DFT results

With DFT (PBEsol), we obtain for tetragonal potassium lanthanum chromium oxide KLaCr2O6 (space group P4/mmm) (at 4 GPa) a net spin moment of 0.40 μB/atom.

When Se (P3121) is measured, the volume is 27.10 Å³/atom (diffraction). Calculations on trigonal Se (space group P3121) with PET-OMat-S+D3(BJ) (machine-learned potential) yield a V/N of 25.3 A^3/atom.

With DFT-LDA, we obtain for orthorhombic MnNi2Cu intermetallic (space group Cmmm) (under uniaxial strain of +0.5% in the [100] direction) (remark: doubtful) an electronic density of states near the Fermi level (within about 0.4 eV) of 0.885 states/eV per atom.

Calculations on hexagonal titanium molybdenum nitride TiMoN2 (space group P-6) (under uniaxial strain of -1% in the [11-20] direction) with r2SCAN meta-GGA yield a lattice parameter along the a axis of 5.081 Å, a lattice parameter c of 5.672 Å, a ρ of 6.796 g cm⁻³, a nearest-neighbor distance averaged over all atoms of 2.001 Å, a d_min(Ti–first shell) of 1.942 Å and a distance from Ti to its farthest first-shell neighbor of 2.129 Å.

Calculations on 3R-InAgO2 (under biaxial strain of +0.5% in the (0001) plane) with PET-MAD-S 1.6 (machine-learned potential) yield a strain-induced change in total energy of 0.452 meV atom⁻¹ and a direction-averaged in-plane stress σip (positive for tension) of 0.967 GPa.

Calculations on trigonal ordered SnWSe2.5Te1.5 (space group P3m1) with DFT-LDA yield a calculated band gap of 0.00 eV.

With MACE-MPA-0 (machine-learned potential), we obtain for monoclinic SiZr2TiO8 (space group C2/m) a formation energy from the elements of -3.13 eV/atom.

With DFT (PBE), we obtain for rhombohedral Hf2CN (space group R-3m) a V/N of 12.2 A^3/atom.